Simulation summary

| formula | space group | system | experimental value | functional | calculated bandgap energy [eV] |
|---|---|---|---|---|---|
| n-butane (C4H10) | - | (001) biaxial strain, ε = -3.6% | - | SCAN0 | 9.48 |
| TiW2Mo4Al | R-3m | R-3m site ordering, fraction of unlike pairs = 100% | - | vdW-DF-cx | 0.00 |
| Ga4NPAs2 | P-4m2 | - | - | DFT-HSE06 | 0.80 |
| C6H4N2O4 | P21/c | at 1.5 gigapascals | - | PBEsol+D3 | 2.37 |
| Cu2ZnSiSe4 | Pmn21 | - | band gap = 2.15 eV (wurtz-stannite, indirect, E perpendicular to c, extrapolated to 0 K) | DFT-PBEsol | 0.47 |
| wolframite-type gallium tantalate | - | (010) biaxial strain, ε = -1% | unstrained GaTaO4 (P2/c): band gap = 4.61 eV (powder, diffuse reflectance) | DD-RSH-CAM | 6.50 |
| SnP | Cmc21 | - | - | AK13 | 1.40 |
| V5Pd | C2/m | (001) biaxial strain, ε = -1.5% | - | DFT-HSE06 | 0.00 |
| PuTl3 | Pm-3m | +4.5% biaxial strain parallel to (111), zero out-of-plane strain | - | DFT-PBEsol | 0.00 |
| Au5Ag4Sb | P3m1 | at 8 gigapascals | - | DFT-HSE06 | 0.00 |
| Rb3NbO4 | I-42m | - | - | DD-r2SCANH | 6.74 |
| HfPtS4 | P1 | - | - | r2SCAN+D3(BJ) | 1.17 |